Calculated properties

Mn2CoIn (F-43m, cubic) was studied in DFT-PBEsol (remark: doubtful), where its lattice constant a equals 5.960 Å. Experimentally, it has a = 6.142 Å (polycrystal, powder XRD).
Zr3CoGe2 (Pnma, orthorhombic) was studied in DFT (r2SCAN), where its lattice constant a equals 10.71 Å, its lattice constant b equals 3.893 Å, its lattice constant c equals 10.54 Å, its density equals 7.218 g/cm³, its mean distance to the nearest neighbour equals 2.525 Å and its shortest distance between two atoms equals 2.379 Å.
TaMo6 (R-3, rhombohedral) was studied in DFT (r2SCAN), where its lattice constant a equals 11.83 Å and its lattice constant c equals 2.757 Å.
A Ga dopant on a Cd site (Ga_Cd) in Cs2CdNiF6 (Fm-3m, cubic) (1-in-4 replacement) was studied in DFT-PBEsol (remark: not the ground state), where its lattice constant a equals 8.575 Å, its mean distance from the doped site to its 6 nearest neighbours equals 1.934 Å and its change in volume per atom equals -0.459 %.
AuInTe2 (I-42m) was studied in hybrid DFT (HSE06), where its lattice constant a equals 8.905 Å, its lattice constant b equals 8.905 Å, its lattice constant c equals 14.32 Å, its density equals 6.634 g/cm³, its mean distance to the nearest neighbour equals 2.649 Å and its mean distance from Te to its 3 nearest neighbours equals 2.760 Å.
A Fe dopant on a Mn site (Fe_Mn) in sodium permanganate (NaMnO4) (P21/c, monoclinic) (1-in-4 replacement) was studied in hybrid DFT (HSE06), where its lattice constant a equals 5.993 Å, its lattice constant b equals 8.618 Å, its lattice constant c equals 8.866 Å, its mean distance from the doped site to its 4 nearest neighbours equals 1.612 Å and its change in volume per atom equals -0.372 %.
Within DFT (r2SCAN), CoPt6Ni5 (P4/mmm, tetragonal) is found to have a lattice constant a of 3.828 Å and a lattice constant c of 10.79 Å.
Within DFT (r2SCAN), a C dopant on a N site (C_N) (site 3 of 8) in Y2Sc5InN8 (R3m, rhombohedral) (1-in-24 replacement) is found to have a lattice constant a of 3.274 Å, a lattice constant c of 64.06 Å, a mean distance from the doped site to its 6 nearest neighbours of 2.430 Å and a change in volume per atom of 0.507 %.
A S dopant on an O site (S_O) in CuBiO2 (Immm, orthorhombic) (1-in-16 replacement) was studied in DFT (r2SCAN), where its lattice constant a equals 4.051 Å, its lattice constant b equals 6.015 Å, its lattice constant c equals 11.29 Å, its mean distance from the doped site to its nearest neighbour equals 2.051 Å and its change in volume per atom equals 4.305 %.
Within DFT (r2SCAN), a Pd dopant on a Be site (Pd_Be) in zincblende beryllium sulfide (F-43m, cubic) (1-in-27 replacement) is found to have a lattice constant a of 4.894 Å, a mean distance from the doped site to its 4 nearest neighbours of 2.333 Å and a change in volume per atom of 1.557 %.
Within hybrid DFT (HSE06), BaLaNO (R3m, rhombohedral) is found to have a lattice constant a of 3.795 Å, a lattice constant c of 19.03 Å, a density of 6.426 g/cm³, a mean distance to the nearest neighbour of 2.602 Å and a shortest distance between two atoms of 2.487 Å.
Within DFT (r2SCAN), Mo substituting for Ta in Y3TaO7 (Cmcm) (1 in 4) is found to have a lattice constant a of 7.398 Å, a lattice constant b of 10.47 Å, a lattice constant c of 7.458 Å, a mean distance from the doped site to its 6 nearest neighbours of 1.965 Å and a change in volume per atom of -0.348 %.